Computed values

At the HSE06+D3(BJ) level, monoclinic C<sub>10</sub>H<sub>8</sub>I<sub>2</sub>N<sub>2</sub>Pt (C2/c, No. 15) shows a calculated smallest direct gap of 2.538 eV.
At the M06-HF level, orthorhombic silver dicyanamide (AgC<sub>2</sub>N<sub>3</sub>) (Pnma, No. 62) (at 2 GPa) shows a calculated smallest direct gap of 10.84 eV.
According to HSE06, rhombohedral KRhSe<sub>2</sub> (R-3m, No. 166) has a calculated smallest direct gap of 1.896 eV.
According to GW (G0W0 from PBE), rutile MgF2 (P42/mnm) (-2% biaxial strain in the (001) plane) has a calculated smallest direct gap of 11.67 eV. When unstrained MgF2 (P42/mnm) is measured, the band gap is 12.4 eV (reflectance).
According to PBEsol, tetragonal Ba<sub>2</sub>ZrO<sub>4</sub> (I4/mmm, No. 139) (at the lattice parameters of Ba<sub>2</sub>AlO<sub>4</sub>) has a calculated smallest direct gap of 3.315 eV.
According to HSE06, orthorhombic K<sub>2</sub>PdO<sub>2</sub> (Immm, No. 71) has a calculated smallest direct gap of 3.491 eV.
At the r2SCAN0 level, monoclinic C<sub>6</sub>H<sub>3</sub>F<sub>3</sub> (C2/c, No. 15) shows a calculated smallest direct gap of 6.600 eV.
According to MN15, triclinic C<sub>9</sub>H<sub>4</sub>Cl<sub>3</sub>IO (P-1, No. 2) has a calculated smallest direct gap of 6.208 eV.
According to r2SCAN+D4, Mg2AgF5 (Cmcm) has a calculated smallest direct gap of 2.778 eV.
According to HSE06, rhombohedral ZnInPTe (R3m, No. 160) (at the lattice parameters of ZnInPSe) has a calculated smallest direct gap of 1.746 eV.
According to r2SCAN, Mg2Ge3ZnO6 (Pm) has a calculated smallest direct gap of 1.972 eV.
According to HSEsol, monoclinic FeBiTe (P2<sub>1</sub>/c, No. 14) (at the lattice parameters of FeSbTe) has a calculated smallest direct gap of 0.980 eV.
At the mBEEF level, rhombohedral Pb<sub>3</sub>Mg<sub>2</sub>Se<sub>5</sub> (R-3m, No. 166) (at the lattice parameters of Pb<sub>3</sub>Cd<sub>2</sub>Se<sub>5</sub>) shows a calculated smallest direct gap of 1.097 eV.
At the PBEsol level, trigonal La<sub>6</sub>O<sub>6</sub>SeS<sub>2</sub> (P-31m, No. 162) shows a calculated smallest direct gap of 2.841 eV.
According to HSE06+D3, monoclinic SbGaCl<sub>6</sub> (C2, No. 5) has a calculated smallest direct gap of 4.123 eV and a median energy of the optical transitions of 7.978 eV.
At the PBEsol level, zinc-blende gallium(III) nitride shows a calculated smallest direct gap of 1.736 eV. When GaN (F-43m) is measured, the band gap is 3.28 eV (zinc blende, direct).